PbNi3O6 [Cmcm] was studied in r2SCAN+rVV10, where its largest atomic moment equals 1.56 μB, its magnetisation equals 0.00 T and its lead of parallel spins over the best other order equals -8 meV per magnetic atom.
NiMn(BO3)F [Pna21] was studied in r2SCAN+U, where its largest atomic moment equals 4.20 μB, its magnetisation equals 0.00 T and its lead of parallel spins over the best other order equals -18 meV per magnetic atom.
Cs3RuO4 [Imm2] was studied in r2SCAN+rVV10, where its largest atomic moment equals 0.44 μB, its magnetisation equals 0.00 T and its lead of parallel spins over the best other order equals -1 meV per magnetic atom.
Tl2OsCl6 (thallium(I) hexachloroosmate(IV)) [I4/mmm] was studied in r2SCAN+rVV10, where its largest atomic moment equals 1.14 μB and its magnetisation equals 0.00 T.
Within DFT (r2SCAN), Na4AgHgF8 [Cmmm] is found to have a largest atomic moment of 0.52 μB, a magnetisation of 0.00 T and a lead of parallel spins over the best other order of -23 meV per magnetic atom.
Within DFT-PBE, La2MgCrO6 [P2_1/c] is found to have a largest atomic moment of 1.64 μB, a magnetisation of 0.19 T, a size of the spin polarisation at Fermi level of 100 % and a lead of parallel spins over the best other order of 17 meV per magnetic atom.
Within DFT (r2SCAN), CsSrFe4As4 [P4/mmm] is found to have a largest atomic moment of 2.91 μB, a magnetisation of 0.00 T, a size of the spin polarisation at Fermi level of 0.0 % and a lead of parallel spins over the best other order of -242 meV per magnetic atom.
Within DFT-PBE, FeNi3N [Pm-3m] is found to have a largest atomic moment of 3.16 μB, a magnetisation of 0.00 T, a size of the spin polarisation at Fermi level of 0.0 % and a lead of parallel spins over the best other order of -12 meV per magnetic atom. Experimentally, (Fe0.25Ni0.75)4N (alloy, γ' perovskite-type, Pm-3m) has a saturation moment per atom of 0.678 μB (powder, 80 K, vibrating sample magnetometer).
Mn2ZnGa [P4/mmm] was studied in DFT-PBE, where its largest atomic moment equals 2.71 μB, its magnetisation equals 1.17 T, its size of the spin polarisation at Fermi level equals 38 % and its lead of parallel spins over the best other order equals 53 meV per magnetic atom.
Within DFT (r2SCAN), Cs2PbMnCl6 [Fm-3m] is found to have a largest atomic moment of 4.42 μB, a magnetisation of 0.00 T and a lead of parallel spins over the best other order of -6 meV per magnetic atom.
Cs5GdTe4 [Pmmn] was studied in DFT-PBE, where its largest atomic moment equals 6.96 μB, its magnetisation equals 0.13 T and its lead of parallel spins over the best other order equals 0.0 meV per magnetic atom.
Gd2S3 (gadolinium(III) sulfide) [I-42d] was studied in DFT (r2SCAN), where its largest atomic moment equals 6.97 μB, its magnetisation equals 0.00 T and its lead of parallel spins over the best other order equals -4 meV per magnetic atom.
Li2Mn2OSe2 [I4/mmm] was studied in r2SCAN+rVV10, where its largest atomic moment equals 3.94 μB, its magnetisation equals 0.00 T and its lead of parallel spins over the best other order equals -164 meV per magnetic atom.
Cr3TeBr6F [P3m1] was studied in r2SCAN+rVV10, where its largest atomic moment equals 2.78 μB, its magnetisation equals 0.38 T and its lead of parallel spins over the best other order equals 3 meV per magnetic atom.
Within DFT (r2SCAN), UMn4Al8 [I4/mmm] is found to have a largest atomic moment of 2.86 μB, a magnetisation of 0.46 T, a size of the spin polarisation at Fermi level of 36 % and a lead of parallel spins over the best other order of -58 meV per magnetic atom.
Na5Ag2F8 [Immm] was studied in DFT (r2SCAN), where its largest atomic moment equals 0.38 μB, its magnetisation equals 0.00 T and its lead of parallel spins over the best other order equals -7.2 meV per magnetic atom.
Within DFT (r2SCAN), CePd2Al3 [P6/mmm] is found to have a largest atomic moment of 0.86 μB, a magnetisation of 0.00 T, a size of the spin polarisation at Fermi level of 0.0 % and a lead of parallel spins over the best other order of -5.8 meV per magnetic atom. Experimentally, CePd2Al3 (P6/mmm) has an ordered moment of 0.38 μB (for Ce, neutron diffraction).
Cu(AsF6)F [Imma] was studied in DFT (r2SCAN), where its largest atomic moment equals 0.75 μB, its magnetisation equals 0.00 T and its lead of parallel spins over the best other order equals -27 meV per magnetic atom.
Within DFT (r2SCAN), Mn6BeZnC2 [Fm-3m] is found to have a largest atomic moment of 3.01 μB, a magnetisation of 1.85 T, a size of the spin polarisation at Fermi level of 12 % and a lead of parallel spins over the best other order of 20.1 meV per magnetic atom.
Within DFT (r2SCAN), NiMn2Cr2O8 [P-1] (remark: the magnetic order is undecided) is found to have a largest atomic moment of 2.33 μB, a magnetisation of 0.00 T and a lead of parallel spins over the best other order of -60 meV per magnetic atom.
NaMn2As2 [P-3m1] was studied in DFT (r2SCAN), where its largest atomic moment equals 3.82 μB, its magnetisation equals 0.00 T, its size of the spin polarisation at Fermi level equals 0.0 % and its lead of parallel spins over the best other order equals -168 meV per magnetic atom.
LaEuNi2O6 [Pmc2_1] was studied in DFT-PBE, where its largest atomic moment equals 6.10 μB, its magnetisation equals 0.00 T, its size of the spin polarisation at Fermi level equals 0.0 % and its lead of parallel spins over the best other order equals -5 meV per magnetic atom.
ZnMo2O4 [Fd-3m] was studied in r2SCAN+U, where its largest atomic moment equals 1.73 μB, its magnetisation equals 0.00 T and its lead of parallel spins over the best other order equals -226 meV per magnetic atom.
Within r2SCAN+U, La2NiTcO6 [P2_1/c] is found to have a largest atomic moment of 1.64 μB and a lead of parallel spins over the best other order of -105 meV per magnetic atom.